Simulation summary

| Crystal | Space group | Method | Atomic volume [Å³/atom] | experimental value |
|---|---|---|---|---|
| C22H22Cl2S2 | P-1 | r2SCAN+rVV10 | 10 | volume = 9.95 Å³/atom (120 K, diffraction) |
| Ti8CuAg3 | P4/mmm | DFT (r2SCAN) | 17 | - |